First-principles data

| Crystal | Symmetry | Case | Method | Remark | Theoretical E_g [eV] | experimental value |
|---|---|---|---|---|---|---|
| wurtzstannite copper zinc germanium sulfide | - | - | DD-r2SCANH with spin-orbit coupling | - | 1.85 | band gap 2.04 eV (orthorhombic) |
| BrNdTe | P4/nmm | - | PBE | 4f levels left out | 0.54 | - |
| CuP2 | P21/c | - | r²SCAN | - | 1.01 | band gap 1.51 eV (optical absorption edge at room temperature) |
| ILaMgSn | P-3m1 | - | HSE06 | - | 0.96 | - |
| Hf2Nb2O9 | Ima2 | - | HSE06 | - | 3.44 | - |
| BrH5O2 | Pm | - | HSE06 | - | 5.60 | - |
| Ca2Ag3Bi3S8 | R-3m | - | r²SCAN | - | 0.95 | - |
| Sb2SeTe | P3m1 | - | r2SCAN+rVV10 | - | 0.13 | - |
| α-lithium nitride | - | start: r²SCAN | GW (G0W0@r2SCAN) | - | 2.30 | band gap 2.2 eV (300 K) |
| Cd3MgNaP3 | P21/m | - | r²SCAN | - | 0.74 | - |
| GaHSnSr | P3m1 | - | PBE | - | 0.40 | - |
| Ga2O6PtW | Cmmm | - | HSE06 | - | 0.07 | - |
| CsO2Tl | P63/mmc | - | HSE06+D3 | - | 2.36 | - |
| thorium diselenide | Pnma | - | HSE06 | - | 1.23 | - |
| CsLiS | P213 | - | DD-r2SCANH with spin-orbit coupling | - | 5.14 | - |
| CoGa3 | Pnma | - | PBE | - | 0.00 | CoGa3 (tetragonal, P42/mnm): band gap 0 eV (a metal, no gap) |
| AuHgI3 | Cc | - | HSE06 | - | 2.52 | - |
| AlBeIrRh | I4/mmm | - | r²SCAN | - | 0.00 | - |
| rubidium hexachloroplumbate | Fm-3m | - | HSE06 | - | 2.28 | - |
| LuO6TaZr | Pmn21 | - | r²SCAN | - | 3.94 | - |
| lithium perchlorate | Cmcm | - | rev-vdW-DF2 | - | 5.69 | - |
| AgBi3Ca3Mn | Cc | - | r2SCAN+rVV10 | - | 0.30 | - |
| NaO6UV | P3 | - | HSE06 | - | 3.15 | - |
| BiCaLi | Pnma | - | HSE06 | - | 1.09 | - |
| Ga2La2O7Sr | I4mm | - | PBE0 | - | 5.47 | - |
| CdF6Pd | R-3 | - | HSE06 | - | 4.08 | - |
| CaFe2O10Zn7 | Cm | - | r²SCAN | - | 0.00 | - |
| quaternary Heusler CoFeRuSi | - | - | r²SCAN | - | 0.00 | - |
| AgGaS4Si | I-4 | - | HSEsol | - | 3.58 | - |
| germylsodium | R3m | - | HSE06 | - | 3.37 | - |
| BaO6PbRaTe | I-4 | - | HSE06 with spin-orbit coupling | - | 2.76 | - |
| Ge4La3Rh4 | Immm | - | r²SCAN | - | 0.00 | - |